Simulation summary

HISS+SOC run on Zr₂Nb₂Ge₃ (zirconium niobium germanide) in #12 finished: calculated energy band gap = 0.00 eV
GLLB-SC run on scheelite zirconium orthogermanate, -1.5% biaxial strain in the (001) plane (remark: doubtful) finished: directionally averaged hole effective mass (harmonic mean) = 1.767 m_e
MS0 run on tristrontium aluminate in #139, -1.2% biaxial strain in the (100) plane finished: CBM effective mass = 0.62 m_e
r2SCAN run on Ta4VWMn2 in P4/mmm, +3% biaxial strain in the (001) plane finished: lattice strain perpendicular to the (001) planes = -2.392 %
MACE-MPA-0 (machine-learned potential) run on CaCoRuGe₂ (calcium cobalt ruthenium germanide) in #119, +1.6% uniaxial strain along [001] finished: V/N = 17.7 Å³/atom
r2SCAN run on La₃LuSc₂O₉ (lanthanum lutetium scandium oxide) in #156, -3% biaxial strain in the (0001) plane, other dimensions held finished: CBM effective mass = 1.78 m_e
PET-MAD-S 1.6 (machine-learned potential) run on Cd1 Hg4 S2 Se3 in #44 finished: minimum optical phonon frequency ω_min at the Γ point (imaginary modes negative) = 18.98 cm⁻¹
PBEsol run on intermetallic Zr₆PtAl₂ in #189 finished: density of electronic states g(E) within roughly 0.2 eV on either side of the Fermi level = 1.074 states/eV per atom
HSE06+D3 run on C6H11NO5 in P1 finished: calculated energy band gap = 6.58 eV
PET-OMat-S (machine-learned potential) run on intermetallic V₂Ni in #139 (remark: without LO-TO splitting) finished: ω_max(Γ) = 266 cm⁻¹
PBEsol run on K₃NiO₂ (potassium nickel oxide) in #136, -1% biaxial strain in the (110) plane finished: lattice parameter a = 5.998 angstrom, unit-cell edge length c = 6.837 angstrom, density = 2.809 g cm⁻³, average nearest-neighbour interatomic distance = 2.201 angstrom, smallest first-neighbour distance of oxygen = 1.739 angstrom, longest O–neighbour distance in the first coordination sphere = 1.747 angstrom
r2SCAN run on YPtAlGe (yttrium platinum aluminum germanide) in #63, -1.5% biaxial strain in the (001) plane finished: longest Ge–neighbour distance in the first coordination sphere = 2.479 angstrom
HSE06 run on intermetallic Nb₃Mn₅Co₃Ga in #156 finished: density of electronic states g(E) within roughly 0.4 eV on either side of the Fermi level = 0.665 states/eV per atom
r2SCAN run on intermetallic Ta₅WRu₆ in #71 finished: calculated energy band gap = 0.00 eV
r2SCAN run on Co3Ni3Cu in Cm finished: V/N = 10.7 Å³/atom
PET-OMat-S (machine-learned potential) run on zinc-blende iridium mononitride finished: V/N = 12.5 Å³/atom
PBEsol run on intermetallic InFeIr₂ in #221 finished: V/N = 14.9 Å³/atom
HSE06 run on Be1 Hg2 Se1 Te2 in #156 finished: calculated smallest direct gap = 0.464 eV
PBEsol+DMFT run on intermetallic FeCoNi₃ in #160, at 8 GPa finished: largest screened d-shell local moment in the paramagnetic phase = 1.774 μB, maximum equal-time d-shell moment = 2.363 μB
rVV10 run on C₂H₈N₄O₃ in #14 finished: CBM effective mass = 1.59 m_e
PBEsol run on IrPt4Ag3 in P3m1 finished: density of electronic states g(E) within roughly 0.2 eV on either side of the Fermi level = 1.219 states/eV per atom, DOS spin polarization near EF = 0.96 %
r2SCAN run on Ag2 Cd1 S1 Sn1 Te3 in #9 finished: V/N = 31.3 Å³/atom
r2SCAN+rVV10 run on C6H4BrNO3 in P21/c (remark: doubtful) finished: CBM effective mass = 2.14 m_e
HSE03 run on BaPbTi2O6 in Amm2, +2.4% uniaxial strain along [010] finished: calculated smallest direct gap = 3.733 eV
G0W0+BSE run on CO2 in P42/mnm, started as P42/mnm finished: binding energy E_bind of the lowest momentum-direct exciton = 4.880 eV, index of refraction n at a wavelength of 589 nm accounting for electron-hole attraction = 1.430; vs experiment: CO2 (solid, Pa-3): refractive index 1.41 (at 589 nm)
HISS run on C1 Cl2 Lu2 in #164, on the lattice of Sc2CCl2 finished: CBM effective mass = 0.39 m_e
r2SCAN+SOC run on SrZnBiF (strontium zinc bismuth fluoride) in #129, +0.5% biaxial strain in the (001) plane finished: E(ε) − E(0) = 0.297 meV per atom, average in-plane stress (tensile positive) = 0.414 GPa
PBEsol run on aluminium selenide in #33, -1.6% uniaxial strain along [100] (remark: doubtful) finished: CBM effective mass = 0.41 m_e
optB88-vdW run on RuPdNi2B2 in Fmm2, -2.4% biaxial strain in the (010) plane (remark: doubtful: the average over energy may be far from the value at the Fermi level itself, and can even change the other way) finished: density of electronic states g(E) within roughly 0.2 eV on either side of the Fermi level = 0.440 states/eV per atom
PBEsol+SOC run on Ta3Pd in Cmmm, at 8 GPa finished: density of electronic states g(E) within roughly 0.2 eV on either side of the Fermi level = 0.908 states/eV per atom, mean Fermi velocity ⟨vF⟩ = 4.089 10⁵ m/s
rVV10 run on C6H14N4O4S2 in P-1 finished: V/N = 10.0 Å³/atom; vs experiment: volume 10.85 Å³/atom (300 K, diffraction)
N12 run on Li₂ReO₃ (lithium rhenium oxide) in #167 (remark: not the ground state) finished: net spin moment = 0.12 μB/atom